Compound & Space group & System & Theory & Remark & Result & expt. \\
\hline
Cu2Pt3 & P-3m1, #164 & (10-10) surface, 9.4 Å slab & BEEF-vdW & - & vacuum work function 5.3 eV & - \\
In4La3Y & P4/mmm, #123 & neutral Y vacancy, 32-atom supercell, referenced to the pure elements & r2SCAN & - & E_f 1.6 eV & - \\
CoSi2TaZr & I-4m2, #119 & (1 0 0) surface, 7.5 Å slab & HSE12s & - & magnetization M 0.2 Bohr magnetons per atom & - \\
Al2AsBP2 & P3m1, #156 & (11-20) surface, 5.5 Å slab & PBEsol & - & specific surface energy 1.0 J/m2 & - \\
Pt2PdIn4 & R-3m & (10-11) surface, 10.8 Å film & LDA & doubtful: the k-mesh, or the interpolation on it, may be too coarse & density of states within about 0.2 eV of the Fermi energy 0.414 states/eV per atom & - \\
Hg2Sn2Sr3 & Immm, #71 & - & SG4 & - & density of states within about 0.4 eV of the Fermi energy 0.493 states/eV per atom & - \\
Co2ZrSi2 & I4/mmm & V substituting for Zr, 1 in 5 & r2SCAN & - & a 3.701 Å; c lattice constant 9.596 Å; ⟨dNN⟩ (dopant site, 16-fold coordination) 2.940 Å; relative change in volume per atom -1.026 % & - \\
AcHO2 & P21/m & (100) surface, 4.3 Å film & PBEsol & - & ionization potential 4.6 eV & - \\
PtSi2Zr2 & P4/mbm, #127 & (1 0 0) surface, 12.7 Å slab & r2SCAN & - & avg. NN distance rNN 2.553 Å; film thickness measured between the outermost atomic centers 11.59 Å; smallest interatomic separation 2.367 Å & - \\
Al5Ni2 & C2/c, #15 & (0 0 1) surface, 13.2 Å slab & r2SCAN & - & density of states within about 0.2 eV of the Fermi energy 0.385 states/eV per atom & - \\
BaMg2O8P2 & P-3, #147 & (10-11) surface, 12.0 Å slab & HSE06 & - & electron affinity (EA) 1.5 eV & - \\
Cr8V & I4/mmm, #139 & - & PBEsol & - & density of states within about 0.4 eV of the Fermi energy 0.649 states/eV per atom & - \\
AlNiPPd4 & P4/mmm, #123 & - & PBEsol & - & density of states within about 0.4 eV of the Fermi energy 0.248 states/eV per atom & - \\
YZn2Ga2 & P4/nmm & neutral Ga-on-Zn antisite (4-fold site), 30-atom cell & r2SCAN & - & density of states within about 0.4 eV of the Fermi energy 0.226 states/eV per atom & - \\
ordered In0.75Al0.25Sb & I-42m, #121 & substitutional Hg on the In site (site 2 of 2), 1 of 12 replaced & r2SCAN & - & computed largest gap near EF 0.398 eV; computed gap between the highest occupied and lowest unoccupied levels 0.000 eV & - \\
AsNTi2 & R3m, #160 & neutral Ti vacancy (site 1 of 2), 28-atom supercell, referenced to the pure elements & PET-OMat-S (machine-learned potential) & - & E_f 2.9 eV & - \\
Mn2NbV & - & (110) surface slab, roughly 10 angstroms thick & HSE06 & - & density of states within about 0.2 eV of the Fermi energy 0.460 states/eV per atom & - \\
ordered Pd3Al0.5In0.5 & Fm-3m, #225 & - & LDA & - & density of states within about 0.4 eV of the Fermi energy 0.775 states/eV per atom & - \\
CdS2Sn2Te & Cmcm, #63 & - & OFR2 & - & density of states within about 0.4 eV of the Fermi energy 0.101 states/eV per atom & - \\
IrPtSn4 & P4/mmm & - & HSEsol & - & density of states within about 0.2 eV of the Fermi energy 0.206 states/eV per atom & - \\
zinc selenide (ZnSe) & P42/mnm, #136 & (1 0 1) surface, 10.4 Å slab & HSE06 & - & computed minimum direct energy gap 2.949 eV & bulk ZnSe (F-43m): band gap 2.82 eV \\
rock salt indium phosphide & Fm-3m, #225 & substitutional W on the In site, 25% W doping & SOGGA & - & density of states within about 0.4 eV of the Fermi energy 0.593 states/eV per atom & - \\
AcBLi2S4 & I-42m, #121 & - & MS0 & - & computed energy band gap 2.5 eV & - \\
CoI3 & C2/m, #12 & two-dimensional structure, 1-layer & revTPSS & - & electron affinity (EA) 4.5 eV & - \\
Ag2S6TeV3 & P-62m, #189 & - & revTPSS & - & density of states within about 0.4 eV of the Fermi energy 0.442 states/eV per atom & - \\
InS3Sc & P21/m, #11 & two-dimensional structure, 1-layer & r2SCAN+D3(BJ) & - & cleaving energy 0.3 J/m2 & - \\
AgGaO2 & Pna21 & (010) surface, 3.5 Å film & r2SCAN & - & specific surface energy 1.1 J/m2 & - \\
ordered Cd0.8Hg0.2Se0.2Te0.8 & I-4, #82 & substitutional P on the Te site, 1 of 12 replaced & HSE06 & - & computed largest gap near EF 1.137 eV; computed gap between the highest occupied and lowest unoccupied levels 0.000 eV & - \\
IrMn4Pt3Sn4 & P-43m, #215 & - & r2SCAN & - & density 10.29 g/cm^3; avg. NN distance rNN 2.665 Å; a 6.194 Å; average nearest-neighbor distance around Pt (CN = 8) 2.690 Å; average nearest-neighbor distance around Ir (CN = 8) 2.659 Å & - \\
gersdorffite-P213 (nickel arsenic sulfide) & - & neutral S-on-As antisite defect, 24-atom supercell, referenced to the pure elements & MACE-MPA-0 (machine-learned potential) & - & E_f 0.4 eV & - \\
Co3Pt5 & Cmmm, #65 & neutral Co vacancy (next to 2 Co and 10 Pt), 32-atom supercell & r2SCAN & doubtful & density of states within about 0.4 eV of the Fermi energy 0.806 states/eV per atom; spin polarization P close to the Fermi level -38.47 %; cell spin magnetic moment 31.03 Bohr magnetons & - \\
Al2B2CaO7 & R32, #155 & substitutional Sn on the Al site, 1 of 8 replaced & HSE06 & - & computed gap between the highest occupied and lowest unoccupied levels 1.986 eV; cell spin magnetic moment 1 Bohr magnetons; maximum spin magnetic moment on a single atom 0.210 Bohr magnetons & - \\